formula & space group & case & method & result & measured \\
\hline
RbSeS & P$\bar{1}$, triclinic & - & r2SCAN+rVV10 & crystallographic density D$_{x}$ 3.43 g/cc; formation energy ΔE$_{cp}$ relative to the most competing phases 47 meV atom⁻¹; cohesive energy E$_{c}$ 2.99 eV atom⁻¹ & - \\
Na$_{12}$V$_{4}$O$_{15}$(O$_{2}$) & P1, triclinic & - & derived from HSE06, and from the study of self-trapping (r2SCAN, with the carrier's self-interaction removed), with any spin-orbit correction & computed E$_{g}$ (incl. any SOC shift) − STH level depth 2.27 eV & - \\
NaTa$_{3}$N$_{4}$ & P$\bar{3}$m1, trigonal & - & r2SCAN+rVV10 & bulk modulus B 215 GPa & - \\
anti-bixbyite beryllium nitride & - & - & r2SCAN+rVV10 & mean atomic volume 6.7 Å³/atom & volume = 6.75 Å³/atom (diffraction) \\
S3O9 & R3m & - & r2SCAN & crystallographic density D$_{x}$ 2.13 g/cc; formation energy ΔE$_{cp}$ relative to the most competing phases 12 meV atom⁻¹; cohesive energy E$_{c}$ 3.97 eV atom⁻¹ & SO3 (gamma, Pna21): density = 2290 kg/m³ (263 K); SO3 (phase not stated): cohesive energy = 1480.8 kJ/mol (enthalpy of atomisation at 298.15 K) \\
InO(NO$_{3}$) & Pcca, orthorhombic & - & HSE06 & computed bandgap 3.39 eV & - \\
BaGe3O7 & P21 & - & HSE06 & computed bandgap 5.05 eV & - \\
Y$_{3}$Co$_{8}$Ge & P6$_{3}$/mmc, hexagonal & (10$\bar{1}$2) surface plane & r2SCAN & workfunction 3.41 eV & - \\
Ga2AlS4 & R-3m & - & r2SCAN+rVV10 & bulk modulus B 40 GPa & - \\
KThPt4 & R-3m & - & r2SCAN & formation energy from the elements -0.78 eV atom⁻¹ & - \\
PbHg$_{6}$Cd$_{11}$Se$_{6}$S$_{12}$ & P1, triclinic & (011) surface plane & r2SCAN+rVV10 & E$_{surf}$ 0.36 J/m² & - \\
CoZr4(AsO4)6 & R-3 & - & r2SCAN+U & crystallographic density D$_{x}$ 3.89 g/cc; formation energy ΔE$_{cp}$ relative to the most competing phases 21 meV atom⁻¹ & - \\
Mo$_{3}$Pd$_{25}$In$_{4}$ & P4mm, tetragonal & - & r2SCAN & crystallographic density D$_{x}$ 11.47 g/cc; formation energy ΔE$_{cp}$ relative to the most competing phases 36 meV atom⁻¹; cohesive energy E$_{c}$ 4.29 eV atom⁻¹; density of states at the Fermi energy 0.53 per eV per atom & - \\
BeV$_{2}$F$_{12}$ & P2$_{1}$, monoclinic & - & r2SCAN+U+rVV10 & interlayer sliding barrier 1.02 meV/Å²; energy barrier for interlayer sliding at the more resistant gap if two exist 1.02 meV/Å² & - \\
Rb3BaGd2Lu2O7N & Cm & - & HSE06 & computed SOC-corrected band gap 2.72 eV & - \\
Cs2Zr9Ru12Al5Sb2 & P-4m2 & - & r2SCAN & crystallographic density D$_{x}$ 7.46 g/cc; formation energy ΔE$_{cp}$ relative to the most competing phases 48 meV atom⁻¹; cohesive energy E$_{c}$ 5.74 eV atom⁻¹; density of states at the Fermi energy 0.66 per eV per atom & - \\